Calculated properties

When triclinic S3O4Cl4 (space group P1) is calculated with DFT-HSE06, the calculated band gap E_g is 3.59 eV.

When CaF2 (space group Pnma) is calculated with DFT-HSE06, the calculated band gap E_g is 9.83 eV. Experimentally, CaF2 (Fm-3m) has a band gap of 12.0 eV (approximate value).

When Ag2MoO4 (space group Fd-3m) is calculated with DFT-HSE06, the calculated band gap E_g is 3.59 eV. When it is measured, the optical gap is 3.38 eV (the highest of five samples, the lowest being 3.30 eV, at an unstated temperature, by diffuse reflectance, on a powder).

We ran r²SCAN+rVV10 on monoclinic potassium sulfhydrate (space group P2_1/m) and found that its calculated band gap E_g is 3.88 eV.

We ran DFT-PBE on hexagonal KBa (space group P-6m2) and found that its calculated band gap E_g is 0.00 eV.

When LiBeP (space group P4/nmm) is calculated with DFT-HSE06, the calculated band gap E_g is 1.76 eV.

We ran DD-RSH-CAM on orthorhombic magnesium silicon nitride and found that its calculated band gap E_g is 6.45 eV. Measurements on it find a band gap of 5.6 eV (wurtzite-type superstructure, orthorhombic, powder, X-ray absorption and emission spectroscopy).

When monoclinic Sr3Si2As4 (space group C2/c) is calculated with DFT-HSE06, the calculated band gap E_g is 1.54 eV.

When La2CeTe2Br5 (space group I4/mmm) is calculated with r²SCAN+U, the calculated band gap E_g is 1.07 eV.

When tetragonal RaSrSF2 (space group P4/nmm) is calculated with DFT-HSE06, the calculated band gap E_g is 4.40 eV.

We ran GW (G0W0 from r²SCAN) on orthorhombic AcSCl (space group Pnma) (start: r²SCAN) and found that its calculated band gap E_g is 4.86 eV.

We ran DFT-HSE06 on MgZnSi2O6 (space group C2/c) and found that its calculated band gap E_g is 6.01 eV.

When Ge(TeO3)2 (space group P21/c) is calculated with DFT-HSE06, the calculated band gap E_g is 5.25 eV.

When rock salt NaCl (space group Fm-3m) is calculated with evGW0, the calculated band gap E_g is 8.99 eV. As measured, it has a band gap of 8.5 eV (rock-salt, approximate).

We ran r²SCAN+D4 on monoclinic dithionitronium hexafluoroarsenate (space group C2/m) and found that its calculated band gap E_g is 2.29 eV.

We ran r²SCAN+rVV10 on rhombohedral trirhenium nonachloride (space group R32) and found that its calculated band gap E_g is 1.07 eV.

We ran DD-r²SCANH with spin-orbit coupling on SrMgAsF (space group P4/nmm) and found that its calculated band gap E_g is 2.66 eV.

We ran DFT-HSE06 on InHfTaO6 (space group P312) and found that its calculated band gap E_g is 4.88 eV.

When cubic Cs2CuGaCl6 (space group Fm-3m) is calculated with DFT-HSE06, the calculated band gap E_g is 1.13 eV.

When C5H10PN (space group P1) is calculated with r²SCAN+D4, the calculated band gap E_g is 4.74 eV.

We ran DFT-HSE06 on orthorhombic Ag2SO4 (space group Fddd) and found that its calculated band gap E_g is 3.01 eV. Measurements on it find a band gap of 3.86 eV (orthorhombic, powder, 300 K, UV-vis-NIR diffuse reflectance).

When orthorhombic Nb3C7 (space group Pmmm) is calculated with DFT-PBE, the calculated band gap E_g is 0.00 eV.

When monoclinic ordered Cs0.5Na0.5Si (space group C2/c) is calculated with DFT-r2SCAN, the calculated band gap E_g is 1.32 eV.

When SrFeN (space group Cmcm) is calculated with DFT-r2SCAN, the calculated band gap E_g is 0.07 eV.

When orthorhombic barium metaborate (space group Pbcn) is calculated with r²SCAN+rVV10, the calculated band gap E_g is 5.25 eV. In experiments on BaB2O4 (β, R3c), the band gap is 6.2 eV.

We ran r²SCAN0 on trigonal beryllium carbonate (space group P3_121) and found that its calculated band gap E_g is 9.43 eV.

We ran DFT-HSE06 on monoclinic Na2SnSeS2 (space group Cc) and found that its calculated band gap E_g is 2.51 eV.

When orthorhombic Tl2Cu2SnS4 (space group Ibam) is calculated with DFT-PBE, the calculated band gap E_g is 0.20 eV. Experimentally, it has a band gap of 1.4 eV (powder).

We ran r²SCAN+U on triclinic manganese(IV) fluoride (space group P-1) and found that its calculated band gap E_g is 1.51 eV.

When monoclinic RbLu2ScO5 (space group C2/m) is calculated with DFT-HSE06, the calculated band gap E_g is 4.92 eV.

We ran DFT-r2SCAN on tetragonal RbNaS (space group P4/nmm) and found that its calculated band gap E_g is 2.92 eV.

We ran DFT-HSE06 on tetragonal NaMn4O8 (space group P4_2/m) and found that its calculated band gap E_g is 2.49 eV.